{"compound": "zinc-blende MgO", "system": "lattice parameters set to ZnO values", "observed": "unstrained MgO (Fm-3m): band gap 7.8 eV", "method": "WC", "calculated band gap [eV]": 3.53}
{"compound": "Co-Cu compound Co2Cu", "space_group": "I4/mmm", "method": "DFT-PBEsol", "remark": "doubtful", "lattice constant c [Å]": 4.994}
{"compound": "SnPtSe4 (tin platinum selenide)", "system": "ultrathin sheet, biaxial in-plane strain ε = +0.5%", "method": "DFT-PBEsol", "electron affinity [eV]": 4.65}
{"compound": "trigonal Te", "space_group": "P3_221", "system": "+1.6% strain along [1-100], no Poisson relaxation", "observed": "unstrained Te (P3221): highest zone-centre phonon 141 cm⁻¹ (Raman at room temperature)", "method": "revPBE", "remark": "doubtful: the differences between the cells may be largely numerical noise or rounding; without LO-TO splitting", "highest zone-center phonon frequency [cm-1]": 136}
{"compound": "InGaO3 (indium gallium oxide)", "space_group": "R-3c", "observed": "InGaO3 (β-Ga2O3 type, C2/m): band gap 3.3 eV (approximate)", "method": "vdW-DF", "calculated band gap [eV]": 1.28}
{"compound": "HfMoN2 (hafnium molybdenum nitride)", "space_group": "P-3m1", "method": "DFT-PBE", "lattice constant a [Å]": 2.961, "lattice constant c [Å]": 5.798, "density [g/cm³]": 11.40, "mean distance to the nearest neighbour [Å]": 2.229, "shortest distance from N to its first shell of neighbours [Å]": 2.217, "longest distance from N to its first shell of neighbours [Å]": 2.266}
{"compound": "Co-Cu compound CoCu", "space_group": "P-6m2", "system": "(10-10)-plane biaxial strain: +1.5%", "method": "DFT-PBEsol", "density of states within about 0.2 eV of the Fermi level [states/eV per atom]": 1.023, "mean Fermi velocity [10⁵ m/s]": 3.143, "spin polarisation near the Fermi level [%]": -65.66, "largest spin moment on one atom [μB]": 1.591, "energy relative to the unstrained cell [meV/atom]": 4.121, "mean in-plane stress, positive in tension [GPa]": 4.535}
{"compound": "Cs2FeGaS4 (cesium iron gallium sulfide)", "space_group": "C2", "system": "(001)-plane biaxial strain: -3%", "method": "DFT (LDA)", "volume [Å³/atom]": 26.1}